## AlFeNi2C in P4/mmm
DFT (PBEsol) results
net magnetization: 0.15 μB per atom

## Nb3Si2 in P4/mbm, -3% biaxial strain in the (110) plane, other dimensions held
DFT (PBEsol) results
average DOS within approximately ±0.2 eV of the Fermi level: 0.688 states/eV per atom
elastic strain energy: 47.18 meV per atom
mean in-plane stress σ_∥ (positive = tensile): -16.71 GPa

## hexagonal barium iron oxide BaFe4O7 in P6_3/m, +0.75% uniaxial strain along [1-100]
MACE-MPA-0 (machine-learned potential) results
remark: not the ground state
average volume per atom: 14.1 Å3/atom
lab value: unstrained BaFe4O7 (P63/m): volume = 13.27 Å³/atom (diffraction)

## ψ-Au3In2
r2SCAN meta-GGA results
lattice parameter a: 4.625 Å
cell length c: 5.742 Å
mass density: 12.81 g/cm3
nearest-neighbor distance averaged over all atoms: 2.796 Å
lab value: a = 4.537, c = 5.659 Å (X-ray diffraction)

## tetragonal Pd2CuSn intermetallic in P4/mmm
DFT (PBEsol) results
average DOS within approximately ±0.2 eV of the Fermi level: 0.380 states/eV per atom
⟨v_F⟩: 6.982 10⁵ m/s
G_H: 54.07 GPa
aggregate Young's modulus Y (VRH): 146.4 GPa
C11: 214.5 GPa
C12: 137.9 GPa

## orthorhombic GeMg2SiSr2 in Ima2
r²SCAN+SOC results
average DOS within approximately ±0.4 eV of the Fermi level: 0.081 states/eV per atom

## B2Al5P7 in R3m, at 6 GPa
DFT (PBEsol) results
average volume per atom: 16.9 Å3/atom

## monoclinic hafnium zirconium titanium silicide HfZrTi2Si8 in Pm, -0.8% biaxial strain in the (100) plane
LAK results
calculated E_g: 0.00 eV

## tetragonal Sc3IrZn2 intermetallic in I4/mmm, +2% biaxial strain in the (001) plane
vdW-DF-cx results
average DOS within approximately ±0.4 eV of the Fermi level: 0.614 states/eV per atom

## tetragonal Ni5Co2Sn intermetallic in I4/mmm
r2SCAN meta-GGA results
remark: doubtful: it includes the strain energy of another functional's geometry
formation enthalpy: -0.03 eV per atom

## tetragonal SrAu2Ga2 intermetallic in P4/nmm, at 1 GPa
HSEsol+SOC results
average volume per atom: 20.4 Å3/atom

## orthorhombic Sr2CoAuIn4 intermetallic in Amm2
MACE-MPA-0 (machine-learned potential) results
frequency of the lowest Γ-point optical mode (negative values denote imaginary frequencies): 54.05 cm^-1

## cubic Pt7Cu intermetallic in Fm-3m, +1% biaxial strain in the (001) plane
GFN1-xTB (tight binding) results
elastic strain energy: 1.537 meV per atom
mean in-plane stress σ_∥ (positive = tensile): 1.114 GPa

## tetragonal ScPd2Ga7 intermetallic in I4/mmm
r2SCAN meta-GGA results
formation enthalpy: -0.50 eV per atom

## K2NaYCl6 in R-3, +3% biaxial strain in the (0001) plane
DFT (PBEsol) results
average volume per atom: 29.1 Å3/atom

## Ba2ZrTiN4 in P4mm
r2SCAN meta-GGA results
C33: 127.4 GPa
C44: 36.78 GPa
VRH Poisson's ratio: 0.314
longitudinal wave speed c_L in a polycrystal: 5.460 km/s
isotropic aggregate V_S: 2.841 km/s
θ_D from the mean sound velocity: 367.2 K

## tetragonal GeTe2 in I-42d
PET-MAD-S 1.6 (machine-learned potential) results
remark: doubtful: it relaxed to a cell whose proportions differ from the given one's by over 8%
average volume per atom: 35.1 Å3/atom

## cubic scandium indium nitride Sc6In2N in Fm-3m
r²SCAN-L results
average volume per atom: 20.2 Å3/atom

## rhombohedral Sc4SeTe2 in R-3m, +0.5% biaxial strain in the (11-20) plane
PET-OMat-S (machine-learned potential) results
average volume per atom: 24.8 Å3/atom

## cubic DyPtPb intermetallic in F-43m
DFT (PBEsol) results
remark: not the ground state
average DOS within approximately ±0.2 eV of the Fermi level: 3.562 states/eV per atom
⟨v_F⟩: 0.910 10⁵ m/s
spin polarisation of the electronic states near the Fermi level: -70.38 %
max. atomic spin moment m_s: 4.775 Bohr magnetons

## Co2Cu in P2/m
DFT (PBEsol) results
average volume per atom: 10.7 Å3/atom

## NbSn2SSe5 in P3m1, at 6 GPa
r²SCAN+D3(BJ) results
average DOS within approximately ±0.2 eV of the Fermi level: 0.239 states/eV per atom

## trigonal CuSn4 intermetallic in P3_121
r²SCAN+rVV10 results
average volume per atom: 24.0 Å3/atom

## TlGaF6 in R-3
GW (G0W0@HSE06) results
calculated smallest valence-to-conduction band gap at the same k-point: 6.872 eV